First-principles data

Formula & Symmetry & Case & Theory & Result & experiment \\
\hline
Al1 As2 Ga1 & Cm & -1% biaxial strain in the (001) plane & DFT (r2SCAN) & a-axis length 14.74 angstrom; lattice parameter b 3.960 angstrom; unit-cell edge length c 9.620 angstrom; ρ 4.544 g/cm^3; average distance from each atom to its closest neighbor 2.441 angstrom; shortest Al–neighbor distance in the first coordination shell 2.438 angstrom & - \\
C2 Nb1 Si2 Ti1 Zr2 & Pmm2 & -0.8% biaxial strain in the (010) plane & DFT (r2SCAN) & a-axis length 3.103 angstrom; lattice parameter b 5.989 angstrom; unit-cell edge length c 6.546 angstrom; ρ 5.507 g/cm^3; average distance from each atom to its closest neighbor 2.295 angstrom; shortest C–neighbor distance in the first coordination shell 2.141 angstrom & - \\
Al2 As2 In2 P1 Sb1 & P1 & - & DFT (r2SCAN) & a-axis length 4.195 angstrom; lattice parameter b 5.930 angstrom; unit-cell edge length c 8.443 angstrom; ρ 4.635 g/cm^3; average distance from each atom to its closest neighbor 2.492 angstrom & - \\
TaWMo2S8 & Pmm2 & +1.6% uniaxial strain along [001] & PBE+D3(BJ) & a-axis length 3.182 angstrom; lattice parameter b 11.94 angstrom; unit-cell edge length c 5.621 angstrom; ρ 6.321 g/cm^3; average distance from each atom to its closest neighbor 2.414 angstrom; shortest S–neighbor distance in the first coordination shell 2.407 angstrom & - \\
Be12 Pt1 & I4/mmm & - & DFT-PBE & a-axis length 7.244 angstrom; unit-cell edge length c 4.184 angstrom; ρ 4.587 g/cm^3; average distance from each atom to its closest neighbor 2.159 angstrom & a = 7.237, c = 4.252 Å (ThMn12 type), density = 4.521 g/cm³ (X-ray density) \\
C1 Ca1 F1 K1 O3 & P-6m2 & +1% biaxial strain in the (0001) plane & DFT (r2SCAN) & a-axis length 5.137 angstrom; unit-cell edge length c 4.448 angstrom; ρ 2.584 g/cm^3; average distance from each atom to its closest neighbor 1.771 angstrom; shortest K–neighbor distance in the first coordination shell 2.784 angstrom; distance from potassium to the furthest atom in its first coordination sphere 2.966 angstrom & unstrained C1 Ca1 F1 K1 O3 (P-6m2): a = 5.097, c = 4.455 Å \\
D022 TaPd3 & I4/mmm & - & DFT-PBEsol & a-axis length 3.874 angstrom; unit-cell edge length c 7.958 angstrom; ρ 13.91 g/cm^3; average distance from each atom to its closest neighbor 2.739 angstrom & a = 3.88, c = 7.978 Å (D022) \\
Cu1 Fe1 Hf2 O6 & R3 & - & DFT-PBE & a-axis length 5.390 angstrom; unit-cell edge length c 14.27 angstrom; ρ 7.945 g/cm^3; average distance from each atom to its closest neighbor 2.040 angstrom & - \\